Computed values

Compound; Symmetry; System; measured; Functional; Remark; Result
hexagonal Gd2O2S; P-3m1; (10-11) surface, 5.9 Å film; -; PBEsol+SOC; -; "largest spin moment on one atom 6.734 μB; largest orbital moment on one atom, in size 0.027 μB"
Gd2SiO5; P21/c; -; -; PBEsol; -; largest spin moment on one atom 6.802 μB
La2Sn2O7; Fd-3m; rhenium substituting for tin, substituted fraction x = 1/8; -; HSE06; doubtful: two programs disagree under PBEsol; largest spin moment on one atom 1.840 μB
MgNi2O5; C2221; -; -; r2SCAN+rVV10; -; largest spin moment on one atom 1.009 μB
full-Heusler Ba2AuSb; -; neutral Au-on-Sb antisite (Au_Sb), 32-atom cell; -; HSE06; -; largest spin moment on one atom 0.017 μB
Ca2CuFeO3Se(100); P4/nmm; 5.7 Å film; -; HSE03; -; largest spin moment on one atom 3.927 μB
FeTeO3F(001); P21/c; 12.3 Å film; -; HSE06; not the ground state; largest spin moment on one atom 4.086 μB
AgCrTiS4; P2/m; -; -; r2SCAN; -; largest spin moment on one atom 2.814 μB
PuO2; Fm-3m; -; -; r2SCAN; -; largest spin moment on one atom 4.187 μB
Na3HoCl6; P21/c; -; -; HLE17; -; largest spin moment on one atom 3.654 μB
Li3SbNi2O6; C2/m; -; ordered moment 1.62 μB (for Ni, at a low temperature, by neutron diffraction, on a powder); vdW-DF-cx; -; largest spin moment on one atom 1.516 μB
thortveitite-type cobalt pyrophosphate; -; -; -; r2SCAN; -; largest spin moment on one atom 2.739 μB
cadmium chromium sulfide thiospinel; -; -; ordered moment 3 μB (normal cubic spinel, single crystal, for Cr, 2 K, SQUID magnetometry); LDA; -; largest spin moment on one atom 2.725 μB
Na2CoSnO4; P2/m; -; -; r2SCAN; -; largest spin moment on one atom 2.633 μB
YMnC2(11-20); P63/mmc; 5.0 Å film; -; HISS; doubtful: the result may have an error that comes from the set-up or the analysis; largest spin moment on one atom 3.322 μB
LaZr2CrN4; P21/m; neutral La-on-Zr antisite (La_Zr), 32-atom cell; -; HSE06; doubtful: differences from other cells or methods may come from unequal k-meshes, smearings or other settings; largest spin moment on one atom 2.315 μB
BaLaNiBiO6; Cm; neutral O-site vacancy (V_O) (site 3 of 4), 30-atom cell; -; PBEsol+U; -; largest spin moment on one atom 1.672 μB
Cs2ScCoBr6; P-3m1; (10-10) surface, 13.1 Å film; -; HSE06; -; largest spin moment on one atom 1.961 μB
neodymium dioxide(010); C2/m; 8.0 Å film; -; r2SCAN; -; largest spin moment on one atom 2.882 μB
AuSi15C16; Cm; -; -; r2SCAN; -; largest spin moment on one atom 0.428 μB
Fe3B7O13Cl; R3c; -; -; PBEsol+SOC; -; "largest spin moment on one atom 3.580 μB; largest orbital moment on one atom, in size 0.124 μB"
Cs4CrTe4; I-42m; (110) surface, 10.6 Å film; -; PBEsol; -; largest spin moment on one atom 2.198 μB
YMnAu4(110); P4/mmm; 5.0 Å film; -; PBEsol; -; largest spin moment on one atom 4.157 μB
Na2SrCoO4; I-4; -; -; HISS; -; largest spin moment on one atom 2.337 μB
NdZnAsO; P4/nmm; (101) surface, 3.6 Å film; -; HISS; -; largest spin moment on one atom 2.845 μB
Na2CoS2; Ibam; -; -; HISS; -; largest spin moment on one atom 2.509 μB
Pd5Ni(110); P4/mmm; 3.8 Å film; -; HSE06; -; largest spin moment on one atom 1.543 μB
Cu3ZnF8; Cm; Ag substituting for Cu (site 2 of 3), 1 in 9; -; HSE06; -; largest spin moment on one atom 0.855 μB
K2AgNiBr6(10-10); R-3; 6.3 Å film; -; LDA; -; largest spin moment on one atom 1.400 μB
KTbS2; R-3m; -; -; r2SCAN; -; largest spin moment on one atom 5.944 μB
BaCrS2(100); P4/nmm; 6.8 Å film; -; HSE06; -; largest spin moment on one atom 3.475 μB
ZrVS4(010); Pc; 12.0 Å film; -; HSE06; -; largest spin moment on one atom 1.724 μB